Computed values

Cd2SiO4 (Fddd)
functional: optB86b-vdW, Reuss's bound, as under hydrostatic pressure
bulk modulus K: 115 GPa
measured: bulk modulus = 119.2 GPa (single crystal, 298 K, single-crystal X-ray diffraction in a diamond-anvil cell to 9.51 GPa)

B2 YMg (#221)
functional: HSE06
bulk modulus K: 44 GPa
measured: bulk modulus = 42 GPa (Voigt average from measured stiffnesses)

chalcopyrite-type ZnGeP₂
functional: HSEsol
bulk modulus K: 90 GPa
measured: bulk modulus = 79 GPa (energy-dispersive x-ray diffraction in a diamond anvil cell)

monazite LaPO₄
functional: LAK
bulk modulus K: 116 GPa
measured: bulk modulus = 117 GPa (polycrystal)

Ca₂N (#166)
functional: rVV10, Reuss's bound, as under hydrostatic pressure
bulk modulus K: 33 GPa
measured: bulk modulus = 45 GPa (synchrotron powder XRD in a diamond-anvil cell at room temperature)

α-W
functional: rVV10
bulk modulus K: 300 GPa
measured: bulk modulus = 314 GPa (at low temperature)

tetragonal zircon BiVO₄ (#141)
functional: AM05
bulk modulus K: 115 GPa
measured: BiVO4 (C2/c): bulk modulus = 150 GPa

cubic Laves phase LaAl2 (Fd-3m)
functional: BLYP
bulk modulus K: 58 GPa
measured: bulk modulus = 69 GPa